Task: estimate the r2SCAN result for Ca3Sc2O6 (I4/mmm).
Answer: volume per atom 13.7 Å³ per atom

Q: What does WC give for Ba2HfZrAu4Ga4 (Imm2)?
A: The density of states within about 0.4 eV of the Fermi energy is 0.457 states/eV per atom.

Q: What does PET-OMAD-S+D3(BJ) (machine-learned potential) give for Sn4SiS4Se6 (P3m1)?
A: The volume per atom is 21.7 Å³ per atom.

Q: What does HISS give for In4AlP2N3 (Imm2) (remark: doubtful: it includes the strain energy of another functional's geometry)?
A: The mixing enthalpy with respect to Imm2 In4AlP5 and Imm2 In4AlN5 is 180.8 meV/atom.

Task: estimate the r2SCAN+SOC result for Sr4SbAs (P4/mmm).
Answer: volume per atom 36.9 Å³ per atom

Task: estimate the GFN1-xTB (tight binding) result for B1 gallium nitride (remark: without LO-TO splitting).
Answer: highest Γ-point phonon frequency 106 1/cm
Experimentally, GaN (F-43m) has a highest zone-centre phonon of 552 cm⁻¹.

Task: estimate the LDA result for NaSrRhF6 (P312).
Answer: volume per atom 14.3 Å³ per atom

Task: estimate the r2SCAN-L result for LaPt5 (P6/mmm).
Answer: volume per atom 19.1 Å³ per atom
As measured, LaPt5 (P6/mmm) has a volume of 18.42 Å³/atom (diffraction).